| formula | symmetry | system | method | volume per atom [Å³/atom] | measured |
|---|---|---|---|---|---|
| C4 Hf1 N1 Ta4 | I4/m | - | r2SCAN | 11.3 | - |
| Cr1 Cs1 F5 V1 | Imma | - | r2SCAN+U | 16.4 | - |
| Fe4 Rb2 S3 Se3 | Pm | - | HSE06 | 27.6 | - |
| Hf1 Nb1 Ru2 | Fm-3m | - | PBE | 16.5 | - |
| Ga4 Mn3 N10 Si3 | C2 | - | r2SCAN | 10.9 | - |
| Cr2 La3 N6 | I4/mmm | no spin | r2SCAN | 13.4 | - |
| Fe1 Ir5 Mn3 Sc1 | I41md | - | r2SCAN | 14.2 | - |
| Br6 Ce1 Rb2 | C2/c | no spin | r2SCAN+rVV10 | 32.4 | - |
| CaCo3O6 | Cm | - | r2SCAN | 11.1 | - |
| AgNiRuO4 | P2/m | - | r2SCAN+U | 13.7 | - |
| LuCoO3 | Pnma | - | r2SCAN+U+rVV10 | 11.6 | volume 10.01 Å³/atom (diffraction) |
| Cs1 I3 Sn1 | C2/m | - | r2SCAN+rVV10 | 46.6 | Cs1 I3 Sn1 (Pnma): volume 43.59 Å³/atom (300 K, diffraction) |
| C2 Mn1 O5 | C2 | - | PBE | 17.4 | - |
| Rb3Cu3Br5Cl3 | Pmmm | no spin | r2SCAN+rVV10 | 27.0 | - |
| Al1 Cs1 S1 Se1 | C2/c | - | HSE06 | 30.8 | - |
| Ca2MgSi2O7 | P21/c | - | r2SCAN | 12.3 | Ca2MgSi2O7 (P-421m): volume 12.82 Å³/atom (348 K, diffraction) |
| Cu1 In1 Rh1 Ti1 | F-43m | - | r2SCAN | 15.3 | - |
| C5H10PN | Pm | - | r2SCAN+D4 | 14.0 | - |
| CeNi2Al5 | Immm | - | PBE | 16.8 | volume 16.70 Å³/atom (diffraction) |
| Mn(BF4)F2 | P21 | - | r2SCAN+U+rVV10 | 11.1 | - |
| Cl6 Os1 Tl1 | F-43m | - | r2SCAN | 29.5 | - |
| NaAgO | I4/mmm | - | r2SCAN | 17.0 | volume 17.43 Å³/atom (diffraction) |
| Ag2 As2 K3 Li1 | C2/m | - | HSE06 | 28.2 | - |
| bridgmanite (MgSiO3) | - | - | r2SCAN | 8.1 | volume 8.12 Å³/atom (diffraction) |